Simulation summary

- triclinic Hg8Sr8SeS15 (P1, No. 1): DFT (r2SCAN) magnetic moment 0.00 μ_B/atom
- CaCu3O4 (Pm-3n), ion: O, by: vacancy, directions: 1: r2SCAN+U (on a learned potential's structures, which DFT didn't relax again where its forces were small, with any size correction from that potential's own relaxations) migration energy for vacancy-mediated O diffusion along the most favorable pathway 0.59 eV
- orthorhombic V2B3 (Cmcm, No. 63): r2SCAN+rVV10 shear modulus G 257 GPa, Young's modulus E 598 GPa
- trigonal Zr2O (P-3m1, No. 164): DFT (r2SCAN) formation energy from the elements -1.91 eV atom⁻¹
- Mo6Fe3NiN2 (P21): DFT (r2SCAN) shear modulus G 103 GPa, Young's modulus E 274 GPa
- Ta2NbRu3 (Pmma), (211) surface: DFT (r2SCAN) γ_surf 2.37 J/m2
- Mn2CoSn (Imm2), (112) surface: DFT (r2SCAN) meta-GGA (r2SCAN) adsorption energy for *O -0.92 eV, meta-GGA (r2SCAN) adsorption energy for *C 2.33 eV, r2SCAN-calculated ΔΔE_ads(C − O) 3.246 eV
- BaSiP2 (I-42d): hybrid DFT (HSE06) theoretical direct band gap 1.42 eV, theoretical band gap in the presence of spin-orbit coupling 1.41 eV
- rhombohedral Cd5Te4S(11-20) surface (R3m, No. 160): DFT (r2SCAN) r²SCAN adsorption energy E_ads of molecularly adsorbed CH4 -0.10 eV
- monoclinic ThSe2O7 (P21/c, No. 14): an optimally tuned hybrid (PBE-based) optimally tuned αSR 28.4 %, Wannier spread Ω of the orbital used for tuning 1.95 Å²
- orthorhombic Cd2GeP4(101) surface (Pnma, No. 62): DFT (r2SCAN) γ_surf 0.61 J/m2
- hexagonal InSc2Te (P63/mmc, No. 194): r2SCAN+rVV10 (remark: with most of the surface rearranged) elongation ratio of the Wulff shape 1.47, flatness of the minimum-surface-energy crystal shape 1, mean specific surface energy of the Wulff polyhedron 0.825 J/m2, formation energy of a 5-nanometer particle -0.647 eV atom⁻¹, equilibrium crystal shape (ECS) sphericity Ψ 0.93
- cubic Ti4As3(110) surface (I-43d, No. 220): DFT (PBEsol) γ_surf 1.72 J/m2
- orthorhombic Sc32Sr15BaO64 (Fmm2, No. 42): hybrid DFT (HSE06) theoretical band gap in the presence of spin-orbit coupling 4.45 eV
- rhombohedral Sr3GeN3 (R-3, No. 148), C substituting for N: the study of a defect (r2SCAN+rVV10, against HSE06's band edges) ΔEf of the defect at midgap under optimal growth conditions for its formation 2.53 eV
- orthorhombic Ge3Te4 (P212121, No. 19): hybrid DFT (HSE06) theoretical E_gap 0.30 eV
- monoclinic BiCd(001) surface (C2/m, No. 12): r2SCAN+D4 γ_surf 0.25 J/m2
- D03 Mg3Nd: DFT (r2SCAN) V/N 25.3 A^3/atom; vs expt.: volume 25.23 Å³/atom (diffraction)
- Nd2CoSb4 (P-4m2): r2SCAN+rVV10 (remark: another defect is cheaper) minimum site-exchange energy of two unlike atoms 2.56 eV
- orthorhombic AlPt2(100) surface (Pmma, No. 51): DFT (r2SCAN) γ_surf 1.94 J/m2
- monoclinic Ga7ScCu8O16 (C2/m, No. 12): DFT (r2SCAN) shear modulus G 63 GPa, Young's modulus E 167 GPa
- cubic CuPt6Mg(111) surface (Fm-3m, No. 225): DFT (r2SCAN) γ_surf 1.59 J/m2
- MgHgZn2Se4 (I-42m): hybrid DFT (HSE06) theoretical E_gap 1.93 eV
- monoclinic indium tantalate: a learned potential, on slabs that it relaxed and DFT didn't area-weighted surface energy of the Wulff shape (MLIP-relaxed slabs, no DFT relaxation) 1.35 J/m2, surface area share of the dominant form in the equilibrium morphology (slabs relaxed by ML potential, not DFT) 32 %, Wulff shape flatness (MLIP-relaxed slabs, no DFT relaxation) 1.18, equilibrium crystal shape (ECS) elongation from MLFF-relaxed slabs without DFT relaxation 1.26, Wulff shape sphericity (MLIP-relaxed slabs, no DFT relaxation) 0.92
- trigonal GaCaGeH (P3m1, No. 156): hybrid DFT (HSE06) theoretical E_gap 0.95 eV
- rhombohedral MgPbF6 (R-3, No. 148): hybrid DFT (HSE06) theoretical E_gap 5.43 eV
- ZrCoBi (F-43m), (111) surface, no spin: DFT (r2SCAN) (remark: may be polar) γ_surf 1.69 J/m2
- tetragonal RhSc2 (I4/mmm, No. 139): DFT (r2SCAN) V/N 19.4 A^3/atom
- orthorhombic Bi3Sc4Te (Cmmm, No. 65), interstitial Fe: r2SCAN+rVV10 binding energy of a single interstitial Fe atom -1.21 eV, ΔV_rel(Fe_i) 14.5 Å³, ΔM_tot of the cell on adding one Fe atom 1.41 μB
- palmierite-type strontium orthovanadate: r2SCAN+rVV10 mass density 4.54 g/cm3, decomposition energy (negative if stable) -94 meV atom⁻¹, energy of cohesion 6.12 eV atom⁻¹
- monoclinic Nb7Li5S14 (C2/c, No. 15): DFT (r2SCAN) V/N 17.1 A^3/atom
- trigonal Ge5Te6 (P-31c, No. 163): hybrid DFT (HSE06) theoretical E_gap 0.23 eV